Simulation summary

Formula	Space group	Case	Theory	Remark	Calculated energy gap [eV]	lab value
hexagonal CdTe	-	-0.5% uniaxial strain parallel to [0001]	sX-LDA	-	1.38	CdTe (P63mc): band gap 1.47 eV (film, UV-Vis absorption)
Ni4N	Pm-3m	-2.4% biaxial strain in the (001) plane	HSE	-	0.00	-
YAlO2S	P4mm	on the lattice of BiAlO2S	r²SCAN	-	3.75	-
CSn₇	P-43m	-	optB88-vdW	-	0.00	-
MgNOSc	P4/mmm	+2.4% uniaxial strain parallel to [001]	GGA-PBEsol	-	0.78	-
Ag₂FLiO₄S	P-42m	-	HSE03+SOC	-	2.64	-
B₂BaSiTe₆	P1	same cell size and shape as BaB₂SiSe₆	optB86b-vdW	-	0.63	-
O₈SnSrV₂	P-3m1	under biaxial strain of -4.5% in the (11-20) plane	HSE	-	4.82	-
Ge₄MoTi	Cmmm	-	HSE	-	0.00	-
BaBiCdF	P4/nmm	-	r²SCAN	-	0.49	-
Al₂HgSe₄	P-42m	-	mBEEF	-	1.43	-
AuHfZr₂	P4/mmm	-	HSE	-	0.00	-
C₃NbVW	I4mm	+1% uniaxial strain parallel to [100]	WC	-	0.00	-
BaSi2	P4332	-2.4% biaxial strain in the (001) plane	PBEsol+D3(BJ)-ATM+SOC	-	0.00	unstrained BaSi2 (orthorhombic, BaSi2 type, Pnma): band gap 1.3 eV (300 K, indirect; one of two listed values)
BrF₂K	P6₃/mmc	-	LDA	-	2.40	-
AuNi	P4/nmm	-	HSE	doubtful: the cell isn't fully relaxed	0.00	-
CuPt₂Zn	Pmm2	-	HSE	-	0.00	-
YMoGe	P4/nmm	on the lattice of YTaGe	HISS	-	0.00	-
BaInPdCd	R3m	-	HSE	-	0.00	-
H₂Kr	P4₂/mnm	-	GW (G0W0 from r2SCAN)	-	13.36	-
Hf₂Sn	Cmmm	under biaxial strain of +2% in the (100) plane	HSE	-	0.00	-
CuAu-type In₀.₅Ga₀.₅P	-	-	DD-r2SCANH	-	1.81	In0.5Ga0.5P (phase not stated): band gap 1.83 eV (p-type)
Al₄CCl₆O	R3m	-	rVV10	-	2.39	-
ordered In₀.₅Al₀.₅P₀.₂₅Sb₀.₇₅	Pmm2	same cell size and shape as In₂Al₂AsSb₃	HSE	-	0.92	-
AlLiS₂	P-4m2	-	HSE	-	4.33	-
AgAuPdY	I-4m2	-	HSE12s	-	0.00	-
CuS₂Y	Cm	-	HSE	-	2.48	-
ordered PbSe₀.₈Te₀.₂	C2/m	-	rev-vdW-DF2	-	0.44	-
HgMgNaSb	F-43m	-	mTASK	-	1.10	-
AgKMgTe₂	I-4m2	-	WC	-	1.28	-
OsGe	P213	-	LDA	-	0.34	-
Ag₂CaGeS₄	I222	-0.75% uniaxial strain parallel to [100]	r2SCAN+D3(BJ)	-	0.64	-